Ga3P2As (space group Cm), (010) face, t_film = 17.5 Å by PBE+D3(BJ) => conduction band minimum below the vacuum level 4.14 eV
SiGeO4 (space group P-421m) by rigid-ion Morse (force field) => atomic volume 8.9 Å³/atom
FePd (iron palladium) (space group R-3m), point defect Mn_Fe, on 1 of 16 sublattice sites by PBE => a-axis lattice constant 2.730 Å, cell parameter along the c axis 13.03 Å, mean dopant-site bond length (CN = 12) 2.741 Å, relative variation of the volume per atom 0.575 %
HfZrO4 (space group I41/a), N substituting for O, 6.25% N by PBE => net μ_spin per cell 1 Bohr magnetons, highest spin moment of any atom 0.511 Bohr magnetons
Re3Ir (space group I4/mmm), neutral Ir-on-Re antisite (site 1 of 2), 32-atom cell, Re-rich by r²SCAN => formation energy 0.27 eV
Bi2O2Te (bismuth oxytelluride), (101) slab, ~8 Å thick, indexed on the ordered crystal's axes, outermost Bi replaced by Sb by PBEsol => calculated energy band gap 0.95 eV
ordered Cd0.5Zn0.5O (space group P3m1), (11-20) face, t_film = 6.8 Å by PBEsol => mean nearest-neighbor separation 1.960 Å, slab thickness d between the centres of the outermost atoms 5.408 Å, shortest interatomic contact 1.860 Å
ordered In0.5Ga0.5Se (space group P-3m1) by r2SCAN+rVV10 => mh* (harmonic average over directions) 0.246 m0
tetragonal SiS2 (space group I-42d) by PET-OMAD-S (machine-learned potential) => atomic volume 21.8 Å³/atom [experimental value: volume = 21.34 Å³/atom (diffraction)]
NbWSe4 (space group P-6m2), point defect Ta_Nb, on 1 of 4 sublattice sites by rVV10 => a-axis lattice constant 3.427 Å, cell parameter along the c axis 13.06 Å, mean dopant-site bond length (CN = 6) 2.613 Å, relative variation of the volume per atom 0.092 %
NaLi5MnCl8 (space group Immm) by RPBE (remark: doubtful: it includes the strain energy of another functional's geometry) => energy of mixing ΔE_mix (reference states: Na6MnCl8 and Li6MnCl8, both in space group Fm-3m) 9.863 meV per atom
HfTiGe2Si2 (space group F222) by PBEsol => formation energy -0.55 eV/atom
PtPdSi (space group I-4m2) by TPSS => density of electronic states g(E) within roughly 0.4 eV on either side of the Fermi level 0.418 states/eV per atom
α-tin by PBE+D3(BJ) => density of electronic states g(E) within roughly 0.4 eV on either side of the Fermi level 0.083 states/eV per atom
Al8P3As5 (space group R3m), neutral Al vacancy (site 3 of 8), 48-atom cell by PBE+D3(BJ) (remark: doubtful: the moment doesn't fit the electron count, so bands are partly filled on this k-mesh) => net μ_spin per cell 1.667 Bohr magnetons, highest spin moment of any atom 0.152 Bohr magnetons
Ti2GeO6 (space group C222) by r²SCAN => formation energy -2.73 eV/atom